Simulation summary

## HfGaAl in P4/nmm
r²SCAN results
unit cell dimension a: 3.865 Å
lattice parameter c: 6.958 Å
ρ_calc: 8.792 g/cm³
mean NN distance: 2.701 Å

## CdAl4P4Te in R3m, +2% uniaxial strain along [11-20]
r²SCAN results
unit cell dimension a: 3.963 Å
lattice parameter c: 50.09 Å
ρ_calc: 3.406 g/cm³
mean NN distance: 2.422 Å
shortest bond length from P to its first coordination sphere: 2.385 Å
largest P–ligand distance in the first coordination shell: 2.487 Å

## YRhIn2 in Cmcm, (100) in-plane biaxial strain of +1.6%
r²SCAN results
unit cell dimension a: 4.288 Å
lattice constant b: 10.34 Å
lattice parameter c: 7.889 Å
ρ_calc: 8.005 g/cm³
mean NN distance: 2.812 Å
shortest bond length from Y to its first coordination sphere: 2.960 Å

## KTaAs2 in I-42d, (001) in-plane biaxial strain of -0.8%
HSE06 results
unit cell dimension a: 7.065 Å
lattice parameter c: 10.91 Å
ρ_calc: 4.513 g/cm³
mean NN distance: 2.676 Å
shortest bond length from K to its first coordination sphere: 3.385 Å
largest K–ligand distance in the first coordination shell: 3.385 Å

## Cd2Zn2SSe3 in R3m
r²SCAN results
unit cell dimension a: 4.102 Å
lattice parameter c: 40.91 Å
ρ_calc: 5.220 g/cm³
mean NN distance: 2.498 Å

## HfSeTe in P3m1, P = 3 GPa
r2SCAN+D3(BJ) results
unit cell dimension a: 3.776 Å
lattice parameter c: 18.75 Å
ρ_calc: 8.288 g/cm³
mean NN distance: 2.738 Å
shortest bond length from Hf to its first coordination sphere: 2.642 Å
largest Hf–ligand distance in the first coordination shell: 2.854 Å

## ordered AlAs0.5P0.5 in P-4m2
HSE06 results
unit cell dimension a: 3.943 Å
lattice parameter c: 5.578 Å
ρ_calc: 3.060 g/cm³
mean NN distance: 2.402 Å
average bond length from Al to its 4 closest atoms: 2.415 Å

## K2SCl6 in C2/m
r²SCAN results
unit cell dimension a: 11.94 Å
lattice constant b: 6.895 Å
lattice parameter c: 6.896 Å
ρ_calc: 2.313 g/cm³
mean NN distance: 2.569 Å
β angle of the conventional unit cell: 125.3 °

## Pt3O8 in R-3
r²SCAN results
unit cell dimension a: 7.040 Å
lattice parameter c: 8.160 Å
ρ_calc: 10.14 g/cm³
mean NN distance: 1.943 Å

## SrMgAg5 in I-4m2
r²SCAN results
unit cell dimension a: 7.264 Å
lattice parameter c: 5.486 Å
ρ_calc: 7.472 g/cm³
mean NN distance: 2.842 Å

## Y3MoO6 in R-3
r²SCAN results
unit cell dimension a: 9.480 Å
lattice parameter c: 10.90 Å
ρ_calc: 5.387 g/cm³
mean NN distance: 2.164 Å
average bond length from Y to its 6 closest atoms: 2.280 Å

## In2GaAlO6 in P-6m2, +2.4% biaxial strain in the (0001) plane
r²SCAN results
unit cell dimension a: 3.372 Å
lattice parameter c: 11.71 Å
ρ_calc: 6.084 g/cm³
mean NN distance: 1.968 Å
shortest bond length from In to its first coordination sphere: 2.202 Å
largest In–ligand distance in the first coordination shell: 2.203 Å

## BeGaAlSe4 in I-4, (001) in-plane biaxial strain of -1.6%
HSE06 results
unit cell dimension a: 5.345 Å
lattice parameter c: 10.83 Å
ρ_calc: 4.525 g/cm³
mean NN distance: 2.289 Å
shortest bond length from Al to its first coordination sphere: 2.393 Å
largest Al–ligand distance in the first coordination shell: 2.393 Å

## Ba2Bi2O2S3 in C2/m, (100) in-plane biaxial strain of -2.25%
r²SCAN results
unit cell dimension a: 13.79 Å
lattice constant b: 3.988 Å
lattice parameter c: 9.617 Å
ρ_calc: 6.241 g/cm³
mean NN distance: 2.432 Å
shortest bond length from O to its first coordination sphere: 2.064 Å

## ordered GaTe0.5S0.5 in P63mc, (0001) in-plane biaxial strain of +1.6%
HSE06+D3 results
unit cell dimension a: 3.906 Å
lattice parameter c: 16.57 Å
ρ_calc: 4.538 g/cm³
mean NN distance: 2.485 Å
shortest bond length from Te to its first coordination sphere: 2.615 Å
largest Te–ligand distance in the first coordination shell: 2.615 Å

## Mg2CdZnTe4 in P-4m2, (110) in-plane biaxial strain of +2%
r²SCAN results
unit cell dimension a: 4.508 Å
lattice parameter c: 13.10 Å
ρ_calc: 4.600 g/cm³
mean NN distance: 2.768 Å
shortest bond length from Mg to its first coordination sphere: 2.800 Å
largest Mg–ligand distance in the first coordination shell: 2.808 Å

## HfSn2Te6 in P-3m1, (0001) in-plane biaxial strain of -1%
r2SCAN+D3(BJ) results
unit cell dimension a: 4.023 Å
lattice parameter c: 20.44 Å
ρ_calc: 6.849 g/cm³
mean NN distance: 2.915 Å
shortest bond length from Te to its first coordination sphere: 2.893 Å
largest Te–ligand distance in the first coordination shell: 2.929 Å

## Mg2SiO4 in Fd-3m, +1.5% uniaxial strain along [111]
r²SCAN results
unit cell dimension a: 8.076 Å
ρ_calc: 3.549 g/cm³
mean NN distance: 1.781 Å
shortest bond length from Si to its first coordination sphere: 1.667 Å
largest Si–ligand distance in the first coordination shell: 1.671 Å
mean transverse normal strain: -0.300 %
experiment: Mg2SiO4 (ringwoodite (γ spinel), Fd-3m): density = 3548 kg/m³ (290 K, high-pressure phase, value at zero pressure); unstrained Mg2SiO4 (ringwoodite, Fd-3m): a = 8.071 Å

## VN in I41md
r²SCAN results
unit cell dimension a: 2.672 Å
lattice parameter c: 9.496 Å
ρ_calc: 6.362 g/cm³
mean NN distance: 2.045 Å
experiment: VN (Fm-3m): density = 6.13 g/cm³ (298 K)

## Mg2PbS3 in P-3m1
HSE06 results
unit cell dimension a: 3.831 Å
lattice parameter c: 9.632 Å
ρ_calc: 4.773 g/cm³
mean NN distance: 2.683 Å
average bond length from S to its 6 closest atoms: 2.739 Å

## Na2Pd3O4 in Immm
HSE06 results
unit cell dimension a: 3.042 Å
lattice constant b: 5.442 Å
lattice parameter c: 13.27 Å
ρ_calc: 6.489 g/cm³
mean NN distance: 2.102 Å
average bond length from Na to its 4 closest atoms: 2.352 Å
experiment: density = 6.5 g/cm³ (orthorhombic, X-ray density, X-ray diffraction)

## CaLa2SnO6 in R3
r²SCAN results
unit cell dimension a: 5.911 Å
lattice parameter c: 14.41 Å
ρ_calc: 6.086 g/cm³
mean NN distance: 2.151 Å

## K2SrTa2O7 in I4/mmm, P = 6 GPa
r²SCAN results
unit cell dimension a: 3.935 Å
lattice parameter c: 21.21 Å
ρ_calc: 6.468 g/cm³
mean NN distance: 2.103 Å
shortest bond length from K to its first coordination sphere: 2.568 Å
largest K–ligand distance in the first coordination shell: 2.966 Å
experiment: K2SrTa2O7 (I4/mmm) at ambient pressure: a = 3.986, c = 21.785 Å (powder X-ray diffraction)

## BeZnSn2As4 in I-42m
r²SCAN results
unit cell dimension a: 5.781 Å
lattice parameter c: 11.36 Å
ρ_calc: 5.349 g/cm³
mean NN distance: 2.389 Å

## In2O3 in Pbcn, +3% biaxial strain in the (001) plane
r²SCAN results
unit cell dimension a: 8.214 Å
lattice constant b: 5.682 Å
lattice parameter c: 5.467 Å
ρ_calc: 7.228 g/cm³
mean NN distance: 2.156 Å
shortest bond length from O to its first coordination sphere: 2.134 Å
experiment: In2O3 (Pbcn): a = 7.929, b = 5.482, c = 5.59 Å (powder, on the paper's own axes); unstrained In2O3 (bcc, Ia-3): density = 7.18 g/cm³

## CaAuSb in P63mc
r²SCAN results
unit cell dimension a: 4.651 Å
lattice parameter c: 8.049 Å
ρ_calc: 7.905 g/cm³
mean NN distance: 2.877 Å
shortest bond length from Au to its first coordination sphere: 2.722 Å
largest Au–ligand distance in the first coordination shell: 3.542 Å

## Au3SF2 in Immm
r2SCAN+D3(BJ) results
unit cell dimension a: 3.535 Å
lattice constant b: 4.696 Å
lattice parameter c: 12.03 Å
ρ_calc: 10.99 g/cm³
mean NN distance: 2.268 Å
shortest bond length from S to its first coordination sphere: 2.348 Å

## Hf2ZnIn in P4/mmm
r²SCAN results
unit cell dimension a: 3.051 Å
lattice parameter c: 8.378 Å
ρ_calc: 11.44 g/cm³
mean NN distance: 2.917 Å
average bond length from Hf to its 12 closest atoms: 3.024 Å

## YPb2SbO6 in C2/m
r²SCAN results
unit cell dimension a: 10.04 Å
lattice constant b: 5.854 Å
lattice parameter c: 5.953 Å
ρ_calc: 8.348 g/cm³
mean NN distance: 2.131 Å
β angle of the conventional unit cell: 124.9 °

## NaLiIn2Te4 in I-4
r²SCAN results
unit cell dimension a: 6.808 Å
lattice parameter c: 12.46 Å
ρ_calc: 4.429 g/cm³
mean NN distance: 2.836 Å

## ordered Si0.5Ge0.25Sn0.25 in Fmm2, +0.5% axial strain in the [001] direction
r²SCAN results
unit cell dimension a: 4.046 Å
lattice constant b: 9.689 Å
lattice parameter c: 10.39 Å
ρ_calc: 4.038 g/cm³
mean NN distance: 2.449 Å
shortest bond length from Ge to its first coordination sphere: 2.427 Å

## ordered Ba0.5Sr0.5Au2 in C2/m
r²SCAN results
unit cell dimension a: 9.614 Å
lattice constant b: 8.099 Å
lattice parameter c: 4.755 Å
ρ_calc: 10.42 g/cm³
mean NN distance: 2.974 Å
average bond length from Ba to its 12 closest atoms: 3.448 Å